Ti₂Pt₂TlSb (I-42d, No. 122) was studied in r²SCAN (remark: without LO-TO splitting), where its highest optical phonon frequency at Γ equals 256 cm^-1.
Within HSE, TaMo₂Mn (Immm, No. 71) is found to have an atomic volume of 14.9 Å³/atom.
V₆PtNi (Pm-3, No. 200) was studied in GGA-PBEsol, where its B_0 equals 228 GPa.
Within PET-OMAD-S (machine-learned potential), 15R-ZnS (uniaxial strain ε = -4.5% along [1-100]) is found to have an atomic volume of 18.9 Å³/atom. When unstrained ZnS (15-layer polytype, R3m) is measured, the volume is 19.85 Å³/atom (diffraction).